Simulation summary

[G0W0+BSE] 2H delafossite CuAlO2, [11-20] axis strained by +2.4%, remaining dimensions unchanged: RI at 589 nm (incl. excitons) = 2.623
[HSE06+BSE] orthorhombic perovskite MgGeO3: RI at 589 nm (incl. excitons) = 1.972 [experiment: MgGeO3 (phase not stated): refractive index 1.755 (at 589 nm, middle principal value)]
[HSE06+BSE] kyanite (Al2SiO5) (No. 2), (100) biaxial strain, ε = -2.4%: RI at 589 nm (incl. excitons) = 1.748 [experiment: unstrained Al2SiO5 (kyanite, P-1): refractive index 1.72 (at 589 nm)]
[HSE06+BSE] LiBiO2 (P21/m): RI at 589 nm (incl. excitons) = 2.405
[HSE06+BSE] PbCl2-type CdF2, (010) biaxial strain, ε = +2%: RI at 589 nm (incl. excitons) = 1.724 [experiment: unstrained CdF2 (C1 (fluorite), Fm-3m): refractive index 1.56 (at 589 nm)]
[G0W0+BSE] SnSi3O8 (Cmmm): RI at 589 nm (incl. excitons) = 1.842
[HSE06+BSE] K2NiF4-type Ca2GeO4, (001) biaxial strain, ε = +1.5%: RI at 589 nm (incl. excitons) = 2.028
[HSE06+BSE] magnesium tantalum oxide (MgTa2O6) (No. 136), (001) plane strained biaxially by -4.5%, remaining dimensions unchanged: RI at 589 nm (incl. excitons) = 2.316 [experiment: unstrained MgTa2O6 (P42/mnm): refractive index 2.07 (in the basal plane, direct focusing in a polarizing microscope)]
[HSE06+BSE] magnesium zinc oxide (MgZnO2) (No. 59): RI at 589 nm (incl. excitons) = 1.957
[HSE06+BSE] magnesium selenide (MgSe) (No. 166): RI at 589 nm (incl. excitons) = 2.274 [experiment: MgSe (phase not stated): refractive index 2.44 (at 589 nm)]
[HSE06+BSE] strontium calcium oxide (SrCaO2) (No. 166): RI at 589 nm (incl. excitons) = 2.030
[G0W0+BSE] barium strontium tantalum oxide (Ba2SrTa2O8) (No. 166): RI at 589 nm (incl. excitons) = 1.944
[G0W0+BSE] Al2PAs (No. 160), (10-10) plane strained biaxially by -2.4%, remaining dimensions unchanged: RI at 589 nm (incl. excitons) = 3.140
[G0W0+BSE] strontium lanthanum tin oxide (SrLa2SnO6) (No. 146), (0001) biaxial strain, ε = +2%: RI at 589 nm (incl. excitons) = 2.048
[HSE06+BSE] strontium zirconium oxide (SrZrO3) (No. 63): RI at 589 nm (incl. excitons) = 2.165
[HSE06+BSE] BeMgO2 (I-42d): RI at 589 nm (incl. excitons) = 1.761